First-principles data

DFT-PBE run on Cu2ScPS2 (space group #139) (remark: without LO-TO splitting) finished: highest zone-center phonon frequency = 326 cm⁻¹
SevenNet-0 (machine-learned potential) run on CdSn2SeTe2 (space group #156) (remark: without LO-TO splitting) finished: highest zone-center phonon frequency = 157 cm⁻¹
PET-OMAD-S (machine-learned potential) run on HfCo2 (space group Fd-3m) (remark: without LO-TO splitting) finished: highest zone-center phonon frequency = 323 cm⁻¹
DFT (LDA) run on InP (indium phosphide), (001) in-plane biaxial strain of -1% (remark: without LO-TO splitting) finished: highest zone-center phonon frequency = 313 cm⁻¹ [measured: unstrained InP (zinc blende, F-43m): highest zone-centre phonon 302 cm⁻¹ (confocal micro-Raman)]
PET-MAD-S 1.6+D3(BJ) (machine-learned potential) run on zinc-blende GaSb (space group F-43m), +1% biaxial strain in the (001) plane (remark: without LO-TO splitting) finished: highest zone-center phonon frequency = 223 cm⁻¹ [measured: GaSb (F-43m): highest zone-centre phonon 226 cm⁻¹ (by Raman scattering, on a bulk sample)]
rev-vdW-DF2 run on rock-salt yttrium arsenide, using the YP cell parameters (remark: without LO-TO splitting) finished: highest zone-center phonon frequency = 216 cm⁻¹
DFT-PBEsol run on SiGe (space group #44), biaxially strained by -2.25% in the (100) plane, cell otherwise fixed (remark: without LO-TO splitting) finished: highest zone-center phonon frequency = 512 cm⁻¹ [measured: Si0.5Ge0.5 (diamond-type random alloy, Fd-3m): highest zone-centre phonon 490 cm⁻¹ (film, 300 K, Raman scattering)]
PET-MAD-S 1.6 (machine-learned potential) run on AgLi2Sb (space group #63), biaxially strained by +2.4% in the (001) plane, cell otherwise fixed (remark: without LO-TO splitting) finished: highest zone-center phonon frequency = 315 cm⁻¹
SevenNet-0 (machine-learned potential) run on Mn5FeSn2 (space group Amm2) (remark: without LO-TO splitting) finished: highest zone-center phonon frequency = 254 cm⁻¹
DFT (LDA) run on MoSTe, ultrathin sheet, both in-plane lattice constants changed by +1.5% (remark: without LO-TO splitting) finished: highest zone-center phonon frequency = 412 cm⁻¹
PET-OMAD-S (machine-learned potential) run on Pt2Mg (space group #227), using the NaPt2 cell parameters (remark: without LO-TO splitting) finished: highest zone-center phonon frequency = 257 cm⁻¹
PET-OMat-S (machine-learned potential) run on HfZr5N6 (space group P-6m2) (remark: without LO-TO splitting) finished: highest zone-center phonon frequency = 620 cm⁻¹
DFT (LDA) run on HfTe2 (hafnium ditelluride) (space group #164) (remark: without LO-TO splitting) finished: highest zone-center phonon frequency = 185 cm⁻¹
DFT-PBEsol run on Ga8As7P (space group P3m1), -1.6% biaxial strain in the (0001) plane (remark: without LO-TO splitting) finished: highest zone-center phonon frequency = 365 cm⁻¹
MACE-MPA-0 (machine-learned potential) run on Sb4Si3O12 (space group #220) (remark: without LO-TO splitting) finished: highest zone-center phonon frequency = 933 cm⁻¹
PET-OMat-S (machine-learned potential) run on In4P3As (space group Cm) (remark: without LO-TO splitting) finished: highest zone-center phonon frequency = 311 cm⁻¹